With SevenNet-0 (machine-learned potential), we obtain for Ag3 Na1 O14 Te4 (C2/m, no. 12) a bulk modulus K of 101 GPa.
With SOGGA11-X, we obtain for a neutral vanadium vacancy in Cs1 I3 V1 (P63/mmc, no. 194) (30 atoms per supercell) (remark: not the ground state) a total magnetic moment per cell of 13 Bohr magnetons and a largest atomic spin magnetic moment of 2.696 Bohr magnetons.
Calculations on Mo6 Ti1 (C2/m, no. 12) with DFT (PBEsol) yield a volume of 15.3 A^3/atom.
Calculations on Al at the Bi position (next to 3 S) in Bi3 S1 Te2 (P-3m1, no. 164) (sublattice concentration 1/18) with DFT-LDA (remark: doubtful: it includes the strain energy of another functional's geometry) yield a substitution energy of -0.54 eV.
Calculations on Hf1 Se3 Te1 Ti1 (Pm, no. 6) with rVV10 yield a density of electronic states g(E) within roughly 0.4 eV on either side of the Fermi level of 0.356 states/eV per atom.
Calculations on the (11-20) surface of YZr3C2S2 (P3m1) (8.6 Å film) with N12 yield a workfunction of 2.78 eV.
Calculations on a (1 0 0) slab of Br1 Eu1 H1 (P4/nmm, no. 129) (d_slab = 4.1 Å) with HSE06 hybrid DFT yield an IP of 4.64 eV.
With DFT (PBEsol), we obtain for Re at the Mn position in tetragonal Heusler MnRh2Sb (sublattice concentration 1/8) (remark: doubtful) a density of electronic states g(E) within roughly 0.4 eV on either side of the Fermi level of 0.539 states/eV per atom, a spin polarization P close to the Fermi level of 16.20 %, a total magnetic moment per cell of 28.41 Bohr magnetons and a largest atomic spin magnetic moment of 3.689 Bohr magnetons.
Calculations on the (11-20) surface of Sc4Au2AgGa (R-3m) (7.1 Å film) with r2SCAN meta-GGA yield an E_surf of 1.21 J m⁻².
With r2SCAN meta-GGA, we obtain for Ta at the Nb position in Nb3 Ru1 (Pm-3n, no. 223) (sublattice concentration 1/24) an a-axis length of 5.142 angstrom, an average of the 14 shortest interatomic distances from the doping site of 2.984 angstrom and a relative change in volume per atom of -0.017 %.
With HSE06 hybrid DFT, we obtain for a neutral La vacancy in BaLaNO (Pca21) (32-atom cell) an average outward movement of the atoms coordinating the defect site of 0.405 angstrom and a largest displacement magnitude among host-lattice atoms of 0.664 angstrom.
Calculations on a neutral vanadium vacancy in O6 U1 V2 (P-31m, no. 162) (27 atoms per supercell) with DFT (PBEsol) yield an average outward movement of the atoms coordinating the defect site of 0.171 angstrom and a largest displacement magnitude among host-lattice atoms of 0.178 angstrom.
Calculations on a (1 1 0) slab of Cu3 In1 O2 (Cmce, no. 64) (d_slab = 11.4 Å) with DFT (PBEsol) yield a calculated smallest direct gap of 0.445 eV.
With r2SCAN meta-GGA, we obtain for a neutral Ag vacancy in Zr6AgIn (Pm-3) (32-atom cell) an average outward movement of the atoms coordinating the defect site of 0.031 angstrom and a largest displacement magnitude among host-lattice atoms of 0.032 angstrom.
Calculations on a neutral In interstitial in In1 Mg3 Rh3 (R-3m, no. 166) (28 atoms per supercell) with SCAN+rVV10 yield a density of electronic states g(E) within roughly 0.4 eV on either side of the Fermi level of 0.258 states/eV per atom.
With HISS, we obtain for Hf2 Ru1 (P4/mmm, no. 123) a calculated band gap of 0.00 eV.
Calculations on Cd1 Hg2 Te3 (I-4m2, no. 119) with DFT (PBEsol) yield a ΔEf of -0.22 eV per atom.
With r2SCAN meta-GGA, we obtain for Mg4Zn3 (P63/m) an a-axis length of 7.962 angstrom, a lattice parameter c of 4.618 angstrom, a crystallographic density Dx of 3.843 g cm⁻³, an average nearest-neighbor distance ⟨dNN⟩ of 2.779 angstrom and a minimum interatomic distance of 2.755 angstrom.
Calculations on C1 Mo2 Si1 (P-6m2, no. 187) with HSE06 hybrid DFT yield a density of electronic states g(E) within roughly 0.2 eV on either side of the Fermi level of 0.276 states/eV per atom and a ⟨vF⟩ of 5.528 10⁵ m/s.
Calculations on Sc2TaNbO8 (P2) with DFT-LDA (remark: doubtful: it includes the strain energy of another functional's geometry) yield a ΔEf of -3.52 eV per atom.
Calculations on W at the As position (6-fold site) in α-As2Te3 (sublattice concentration 1/12) with HSE06 hybrid DFT yield a calculated largest energy gap near the Fermi level of 0.375 eV, a calculated HOMO-LUMO gap of 0.375 eV, a total magnetic moment per cell of 3 Bohr magnetons and a largest atomic spin magnetic moment of 2.029 Bohr magnetons. In experiments on undoped As2Te3 (alpha, monoclinic, C2/m), the band gap is 0.46 eV.
With WC, we obtain for a (1 0 0) slab of O5 Ta1 V1 (P4/n, no. 85) (d_slab = 6.8 Å) an IP of 7.52 eV.
Calculations on Fe at the Co position in Co3 Cr1 Ta2 (R-3m, no. 166) (sublattice concentration 1/12) with HISS yield a density of electronic states g(E) within roughly 0.4 eV on either side of the Fermi level of 0.454 states/eV per atom.
With DFT (PBEsol), we obtain for a neutral In-on-Au antisite (8-fold site) in Ca3Au4Zn2In2 (P-3m1) (33-atom cell) a density of electronic states g(E) within roughly 0.4 eV on either side of the Fermi level of 0.475 states/eV per atom.
With r2SCAN meta-GGA, we obtain for a neutral Al vacancy in Ag3 Al2 Ga1 (Pmmn, no. 59) (24 atoms per supercell) a density of electronic states g(E) within roughly 0.4 eV on either side of the Fermi level of 0.274 states/eV per atom.
Calculations on Cu4 Pt5 (I4/mmm, no. 139) with r2SCAN+SOC yield a density of electronic states g(E) within roughly 0.2 eV on either side of the Fermi level of 0.858 states/eV per atom.
Calculations on a neutral B interstitial defect in Ga1 Hf3 N2 (P63/mmc, no. 194) (48 atoms per supercell) with r2SCAN+SOC yield a density of electronic states g(E) within roughly 0.4 eV on either side of the Fermi level of 0.274 states/eV per atom.
Calculations on La1 O14 Ta2 Y5 (P1, no. 1) (closely spaced dopants) with HSE06 hybrid DFT yield a calculated largest energy gap near the Fermi level of 5.219 eV and a calculated HOMO-LUMO gap of 5.219 eV.
Calculations on Ba3Mg4La (P4/mmm) with HSE06 hybrid DFT yield a density of electronic states g(E) within roughly 0.2 eV on either side of the Fermi level of 0.695 states/eV per atom.
With HSE06 hybrid DFT, we obtain for a (0 0 1) slab of Cr1 Ge2 Li1 O6 (C2/c, no. 15) (d_slab = 5.1 Å) an electron affinity (EA) of 4.18 eV.
Calculations on a (1 0 0) slab of Al1 Mg2 Zn2 (P4/mbm, no. 127) (d_slab = 16.5 Å) with r2SCAN meta-GGA yield a density of electronic states g(E) within roughly 0.2 eV on either side of the Fermi level of 0.398 states/eV per atom.
Calculations on Fe2 Rh1 Ti1 (F-43m, no. 216) with PET-OMat-S (machine-learned potential) yield a vL (polycrystal) of 5.640 km s⁻¹, a transverse sound velocity vt of the polycrystalline aggregate of 2.816 km s⁻¹ and a Debye characteristic temperature from elastic data of 396.8 K.